First-principles data

1. HfPa4Sr7F44 (P1): r²SCAN formation enthalpy -3.68 eV atom⁻¹
2. barite-type MnBaO4: r2SCAN+rVV10 formation enthalpy -2.26 eV atom⁻¹; vs experimental value: formation enthalpy -1225.9 kJ/mol (single crystal, 298 K)
3. Ca5Ag3 (I4/mcm): r²SCAN formation enthalpy -0.26 eV atom⁻¹
4. Hf2CsI9 (P2/c): r2SCAN+rVV10 formation enthalpy -1.18 eV atom⁻¹
5. scheelite-type VYO4: r2SCAN+rVV10 formation enthalpy -3.33 eV atom⁻¹
6. Ga2TeSe2 (Cc): r2SCAN+rVV10 formation enthalpy -0.56 eV atom⁻¹
7. Al2MgGeN4 (I-42m): r2SCAN+rVV10 formation enthalpy -1.20 eV atom⁻¹
8. hexagonal LaPO4: r2SCAN+rVV10 formation enthalpy -3.30 eV atom⁻¹; vs experimental value: LaPO4 (P21/c): formation enthalpy -1994 kJ/mol (powder, 298 K, oxide melt solution calorimetry)
9. V6O11 (P-1): r²SCAN formation enthalpy -2.66 eV atom⁻¹; vs experimental value: formation enthalpy -4099 kJ/mol (powder, 298.15 K, combustion calorimetry)
10. SnGa2MgAs4 (I-4): r²SCAN formation enthalpy -0.41 eV atom⁻¹
11. Cu2GdKP2 (P-3m1): r²SCAN formation enthalpy -0.85 eV atom⁻¹
12. SrYF5 (C2/c): r2SCAN+rVV10 formation enthalpy -4.44 eV atom⁻¹